Calculated properties

Q: What does PBEsol give for Y2InThN2 (space group P63/mmc)?
A: The net spin moment is 0.00 Bohr magnetons per atom.

Q: What does harmonic phonons (r2SCAN+U, with PBEsol+U's Born charges) give for pyrolusite (manganese dioxide)?
A: The softest zone-centre optic mode frequency (r²SCAN+U, negative when imaginary) is 124 1/cm, the r2SCAN+U maximum zone-center phonon frequency without the nonanalytic correction is 800 1/cm, the wavenumber of the softest cell-doubling mode from r²SCAN+U (negative when imaginary) is 158 1/cm, the lowest phonon frequency ω_min in r2SCAN+U (negative if imaginary, otherwise set to 0) is 0 1/cm, the maximum phonon frequency ω_max calculated with r²SCAN+U is 813 1/cm and the r²SCAN+U mean phonon frequency ⟨ω⟩ is 445 1/cm.
In the lab, MnO2 (lambda, delithiated spinel, Fd-3m) shows a highest zone-centre phonon of 640 cm⁻¹ (powder, ex situ Raman mapping).